Calculated properties

Q: What does SevenNet-l3i5 (machine-learned potential) give for Ta5Mn (Cmmm)?
A: The elastic Debye temperature is 191.7 K.

Q: What does MACE-MPA-0+D3(BJ) (machine-learned potential) give for USb2O6 (C2/m, no. 12)?
A: The formation energy is -2.31 eV per atom.

Task: estimate the MN15-L result for the aluminum gallium telluride AlGaTe2 (P4/mmm, no. 123) (periodic 3/3 multilayer).
Answer: density of states within about 0.4 eV of the Fermi level 0.413 states/eV per atom

Q: What does TASK give for the chromium molybdenum arsenide CrMoAs4 (P-3m1, no. 164) (periodic 2/2 multilayer)?
A: The reflectance at 589 nm is 45.44 %, the refractive index at 589 nm is 4.493, the extinction coefficient at 589 nm is 1.664, the refractive index at 193 nm is 1.397 and the extinction coefficient at 193 nm is 2.684.

Q: What does r2SCAN+D3(BJ)-ATM give for Pd2AgGa intermetallic (P4/mmm, no. 123)?
A: The calculated band gap is 0.00 eV.

Q: What does GGA-PBEsol give for Zr4Co4NiPd intermetallic (Pmmm, no. 47) (periodic 1/1 multilayer)?
A: The calculated band gap is 0.00 eV.

Task: estimate the MS0 result for Zr2PtCo3Si2Ge2 (Pm, no. 6) (periodic 2/2 multilayer).
Answer: density of states within about 0.4 eV of the Fermi level 0.425 states/eV per atom

Q: What does mBJ give for the sodium lithium scandium sulfide NaLiSc2S4 (P3m1, no. 156) (periodic 3/3 multilayer)?
A: The onset of strong absorption (10 per μm) is 3.182 eV, the reflectance at 589 nm is 19.41 %, the refractive index at 589 nm is 2.575, the extinction coefficient at 589 nm is 0.000, the refractive index at 193 nm is 1.365 and the extinction coefficient at 193 nm is 1.648.

Q: What does evGW0@r2SCAN give for the lanthanum yttrium aluminum oxide LaYAl2O6 (P4/mmm, no. 123) (periodic 2/2 multilayer) (remark: doubtful: the result may have an error that comes from the set-up or the analysis)?
A: The onset of strong absorption (10 per μm) is 6.590 eV, the refractive index at 193 nm is 2.603 and the extinction coefficient at 193 nm is 0.058.

Q: What does PET-OMat-S+D3(BJ) (machine-learned potential) give for the holmium cesium selenide HoCsSe2 (R-3m, no. 166)?
A: The volume is 31.4 Å³ per atom.

Q: What does GGA-PBEsol give for Mn2FeIr2CoAlGa (Pmm2) (1 + 1 superlattice)?
A: The net magnetic moment is 0.88 μB per atom.

Q: What does SevenNet-0 (machine-learned potential) give for NdCd (Pm-3m)?
A: The volume is 28.8 Å³ per atom.

Task: estimate the r²SCAN result for CaMgSbH (P-6m2).
Answer: volume 20.8 Å³ per atom

Q: What does GGA-PBEsol give for TaNbAsP (Pm, no. 6) (periodic 2/2 multilayer)?
A: The volume is 16.3 Å³ per atom.

Q: What does SevenNet-l3i5 (machine-learned potential) give for fluorite-type PtIn2?
A: The longitudinal speed of sound in a polycrystal is 3.325 km/s, the transverse speed of sound in a polycrystal is 1.326 km/s and the elastic Debye temperature is 157.9 K.

Task: estimate the r²SCAN result for the scandium hafnium zirconium nitride Sc2HfZrN4 (P4/mmm, no. 123) (periodic 2/2 multilayer).
Answer: formation energy -2.17 eV per atom

Task: estimate the PET-OMat-S (machine-learned potential) result for Nb2Ti2MoWCo2 (P4mm) (1 + 1 superlattice).
Answer: elastic constant C44 39.06 GPa, Poisson's ratio (Hill average) 0.367, longitudinal speed of sound in a polycrystal 5.208 km/s, transverse speed of sound in a polycrystal 2.390 km/s and elastic Debye temperature 323.4 K

Task: estimate the GGA-PBEsol result for LaScPd2InGa (P2/m, no. 10) (periodic 1/1 multilayer).
Answer: density of states within about 0.4 eV of the Fermi level 0.685 states/eV per atom

Q: What does r²SCAN give for the hafnium tin nitride Hf3SnN (Cmcm, no. 63)?
A: The formation energy is -1.05 eV per atom.

Q: What does DD-RSH-CAM give for Zn4S2SeTe (I-4)?
A: The onset of strong absorption (10 per μm) is 4.064 eV, the reflectance at 589 nm is 18.95 %, the refractive index at 589 nm is 2.542, the extinction coefficient at 589 nm is 0.000, the refractive index at 193 nm is 3.167 and the extinction coefficient at 193 nm is 1.988.

Q: What does AM05 give for Lu4Sb2BiAs (R-3m, no. 166) (periodic 1/1 multilayer)?
A: The density of states within about 0.4 eV of the Fermi level is 0.180 states/eV per atom.

Q: What does PBEsol+DMFT give for L12 TiIr3?
A: The largest lasting moment of a d shell in the paramagnet is 0.037 μB, the largest instantaneous moment of a d shell is 1.565 μB and the mass enhancement of the quasiparticles is 1.015.

Q: What does LDA give for Nb2Pd intermetallic (I4/mcm, no. 140)?
A: The formation energy is -0.09 eV per atom.

Q: What does r²SCAN give for Pt2Pd2Fe3Co3 (Pmm2) (1 + 1 superlattice) (remark: doubtful: it includes the strain energy of another functional's geometry)?
A: The formation energy is -0.09 eV per atom.

Task: estimate the r²SCAN result for the magnesium gold boride MgAuB4 (P6/mmm, no. 191) (periodic 1/1 multilayer).
Answer: calculated band gap 0.00 eV

Task: estimate the GGA-PBEsol result for LaPd2SbP (P4/nmm, no. 129).
Answer: formation energy -1.01 eV per atom

Q: What does r²SCAN give for Rb2Pt3Se2S2 (Cmmm, no. 65) (periodic 2/2 multilayer)?
A: The mean electron effective mass is 0.79 electron masses.

Q: What does HSE06+D3(BJ) give for Ge2BiAsSe2 (Cm, no. 8) (periodic 1/1 multilayer) (remark: doubtful)?
A: The calculated band gap is 0.38 eV.

Q: What does GGA-PBEsol give for In3GaTeSeS2 (Pm, no. 6) (periodic 3/3 multilayer)?
A: The density is 5.657 g/cm³, the mean distance to the nearest neighbour is 2.530 Å, the lattice constant a is 4.623 Å, the lattice constant b is 4.055 Å, the lattice constant c is 32.18 Å and the β of the conventional cell is 90.09 °.

Task: estimate the PET-MAD-S 1.6 (machine-learned potential) result for wolframite-type InVO4 (P2/c, no. 13).
Answer: volume 11.0 Å³ per atom
When InVO4 (Cmcm) is measured, the volume is 13.53 Å³/atom (diffraction).

Task: estimate the GGA-PBEsol result for Hf4Os2Al3In3 intermetallic (P-3m1, no. 164) (periodic 2/2 multilayer).
Answer: bulk modulus 151 GPa

Task: estimate the HSE06 result for Sr4CuAuBi2 (P4/nmm) (2 + 2 superlattice).
Answer: volume 31.8 Å³ per atom